Calculated properties

Within PBE, TaW3 (Fm-3m, no. 225) is found to have a computed bandgap of 0.00 eV.
KLuZr2O6 (Pmm2, no. 25) was studied in r2SCAN, where its ΔEf equals -3.37 eV atom⁻¹.
Within r2SCAN, Li8S3O (Pm-3m, no. 221) (+2.25% biaxial strain in the (001) plane, other dimensions held) is found to have a harmonic mean of the directional hole effective masses of 0.833 m_e.
In2Al3NAs4 (R3m) was studied in PBEsol, where its length of lattice vector a equals 3.960 Å, its lattice constant c equals 49.08 Å, its mass per unit volume equals 4.665 g/cm3 and its average nearest-neighbour interatomic distance equals 2.347 Å.
InGa2N3 (I-4m2, no. 119) (-1% uniaxial strain along [001]) was studied in PBEsol, where its computed bandgap equals 0.69 eV.
Experimentally, unstrained TaV2 (Fd-3m) has a volume of 15.29 Å³/atom (diffraction). C15 TaV2 (Fd-3m, no. 227) (-0.75% uniaxial strain along [001]) was studied in PET-MAD-S 1.6 (machine-learned potential), where its cell volume per atom equals 14.9 Å^3/atom.
SnGe2Si5 (R3m) was studied in LAK (remark: doubtful: it includes the strain energy of another functional's geometry), where its ΔEf equals 0.11 eV atom⁻¹.
In the lab, InN (P63mc) shows a nanoindentation hardness of 8.8 GPa (295 K, nanoindentation on the basal faces) and a Debye temperature of 660 K (298 K). In the lab, InN (P63mc) shows a C44 of 55 GPa (film, grazing-incidence inelastic x-ray scattering). InN was studied in r2SCAN, where its elastic tensor component C44 equals 50.56 GPa, its ν (Hill average) equals 0.323, its hardness (Vickers, empirical estimate) equals 8.507 GPa, its isotropic aggregate VP equals 5.600 km/s, its polycrystalline transverse sound velocity equals 2.866 km/s and its elastic Debye temperature θD equals 382.6 K.